DFT-PBEsol gives BaCu₂Al in R3̄m, #166 (+2.25% uniaxial strain along [0001], other dimensions held) a computed electronic band gap of 0.00 eV.
LAK predicts that InAl₅As₄Bi₂ in P3m1, #156 (on the lattice of InAl5As4Sb2) has a computed electronic band gap of 0.00 eV.
In the lab, AlGaO3 (alloy, R-3c) shows a band gap of 6.45 eV (film, XPS energy-loss onset). DD-r²SCANH gives AlGaO3 in Cmc21 a computed electronic band gap of 6.62 eV.
HISS gives Y₃Pt₂Zn in P4/mmm, #123 (on the lattice of Y3Co2Zn) a computed electronic band gap of 0.00 eV.
As measured, unstrained BAs (cubic (zinc blende), F-43m) has a band gap of 1.82 eV (single crystal, 300 K, UV-visible absorption). DFT-HSE06 gives c-BAs (+5.4% shear strain between [110] and [001]) a computed electronic band gap of 1.52 eV.
DFT-r2SCAN predicts that AuLi in I4₁/amd, #141 has a computed electronic band gap of 0.00 eV.
DFT-PBEsol predicts that YIn₂GaN₄ in P3m1, #156 (on the lattice of ScIn2GaN4) has a computed electronic band gap of 0.84 eV.
vdW-DF-cx predicts that NbPt₂Ni in C2/m, #12 has a computed electronic band gap of 0.00 eV.
r²SCAN+D3(BJ)-ATM gives ZnCd₂C₃N₆ in C2/m, #12 a computed electronic band gap of 2.73 eV.
DD-r²SCANH gives Na₂ThAs₂ in P3̄m1, #164 (on the lattice of Na2ThP2) a computed electronic band gap of 2.09 eV.
Experimentally, unstrained CuCNS (P63mc) has a band gap of 3.6 eV. DFT-HSE06 predicts that CuCNS in P6₃mc, #186 (+1.8% shear strain between [0001] and [1-100]) has a computed electronic band gap of 3.23 eV.
OFR2 gives Lu₄NO₃ in Pm3̄m, #221 (on the lattice of Sc4NO3) a computed electronic band gap of 0.00 eV.
DFT-HSE06 gives MoSnO₄ in P2₁3, #198 a computed electronic band gap of 4.31 eV.
As measured, Ga2O3 (beta, monoclinic, C2/m) has a band gap of 4.6 eV (powder, 300 K, diffuse reflectance). DSH predicts that Rh2O3(II)-type Ga₂O₃ has a computed electronic band gap of 5.41 eV.
HSE06+D3(BJ) predicts that HfSe₂BrCl in P1, #1 has a computed electronic band gap of 2.27 eV.
optPBE-vdW predicts that V₂ReCuAs₂ in Imma, #74 has a computed electronic band gap of 0.00 eV.
DFT-HSE06 predicts that GeSc₂STe₃ in R3m, #160 has a computed electronic band gap of 0.00 eV.
As measured, unstrained Al4SiC4 (hexagonal wurtzite-type Al4SiC4, P63mc) has a band gap of 2.5 eV (phase modulated spectroscopic ellipsometry). TASK gives α-Al₄SiC₄ (+1.5% biaxial strain in the (0001) plane) a computed electronic band gap of 1.80 eV.
DFT-HSE06 gives TiPtSi in F4̄3m, #216 a computed electronic band gap of 1.70 eV.
optB88-vdW predicts that HfPt₂S₆ in C2/m, #12 has a computed electronic band gap of 1.01 eV.
DFT-HSE06 predicts that VCrPt₄ in Pmmm, #47 (-1.5% uniaxial strain along [010]) has a computed electronic band gap of 0.00 eV.
GW (G0W0@HSE06) predicts that Al4CO4 in I-4 has a computed electronic band gap of 5.84 eV.
DFT-PBEsol predicts that InAl₃N₄ in Amm2, #38 (+3% biaxial strain in the (001) plane) has a computed electronic band gap of 1.89 eV.
HSE06+D3 gives SO₂ in P1, #1 (at 1 GPa) a computed electronic band gap of 4.28 eV.
HSE12s predicts that Ir₃Co in Pm3̄m, #221 has a computed electronic band gap of 0.00 eV.
DD-RSH-CAM predicts that Ba2SrSb2 in P-3m1 (on the lattice of Ba2SrBi2) has a computed electronic band gap of 0.97 eV.
DFT-PBEsol predicts that In₄AlAs₂Sb₃ in Cm, #8 has a computed electronic band gap of 0.00 eV.
PBE0 gives K₂SeCl₄ in I4/mmm, #139 a computed electronic band gap of 4.19 eV.
SCAN gives Cu6TaVS8 in P-4m2 a computed electronic band gap of 1.33 eV.
HISS predicts that InGa₃N₃As in P3m1, #156 has a computed electronic band gap of 0.00 eV.
HSE06+D3(BJ) gives WSTe in P3̄m1, #164 a computed electronic band gap of 0.77 eV.
Experimentally, unstrained CuInTe2 (I-42d) has a band gap of 1.06 eV. DFT-HSE06 gives CuInTe2 in I-42d (-1.5% biaxial strain in the (110) plane, other dimensions held) a computed electronic band gap of 1.09 eV.